compound; symmetry; method; result; experiment
orthorhombic LaGaO3; -; vdW-DF-cx; average volume per atom 11.8 Å³ per atom; volume = 11.74 Å³/atom (diffraction)
cubic Yb; Fm-3m, no. 225; r²SCAN+rVV10; unit-cell parameter a 5.143 angstrom; a = 5.46 Å (fcc, 298 K)
phenacite-type Ge3N4; -; vdW-DF-cx; computed E_gap 2.09 eV; -
NaCaB5O6(OH)6·5H2O; P-1; optB88-vdW; bulk modulus B0 42 GPa; -